{"formula": "Mo₂Cr₂CN₃", "sg": "P3m1", "xc": "r2SCAN", "mean density of states in a window of roughly ±0.4 eV centred on EF [states/eV per atom]": 0.454}
{"formula": "Ca2B2SiO7", "sg": "P-421m", "observed": "a = 7.125, c = 4.818 Å (diffraction)", "xc": "r2SCAN", "lattice parameter along the a axis [Å]": 7.103, "lattice constant c [Å]": 4.806}
{"formula": "Sc6IrAg5", "sg": "Cmmm", "xc": "PBEsol", "θD from the mean sound velocity [K]": 272.0}
{"formula": "Cs4TlBi3", "sg": "Pmm2", "case": "neutral F interstitial, 32-atom cell", "xc": "r2SCAN", "mean density of states in a window of roughly ±0.4 eV centred on EF [states/eV per atom]": 0.392}
{"formula": "LiB6C", "sg": "Amm2", "case": "Be substituting for Li, 1 in 8", "xc": "MGGAC", "remark": "doubtful: the moment doesn't fit the electron count, so bands are partly filled on this k-mesh", "total magnetization of the cell [μB]": 0.757, "highest spin moment of any atom [μB]": 0.118}
{"formula": "ordered Ba₀.₅Ca₀.₅O(010) slab", "sg": "Pnma", "case": "9.2 Å slab", "xc": "r²SCAN+rVV10", "surface energy per unit area [J/m²]": 1.17}
{"formula": "TiCoNi₄Al₄(010) slab", "sg": "Cm", "case": "8.1 Å slab", "xc": "r2SCAN", "E_vac − EF [eV]": 4.74}
{"formula": "Zr₃AlN₂", "sg": "P6₃/mmc", "case": "substitutional oxygen impurity at the nitrogen site (O_{N}), 1 of 12 replaced", "xc": "AM05", "mean density of states in a window of roughly ±0.4 eV centred on EF [states/eV per atom]": 0.409}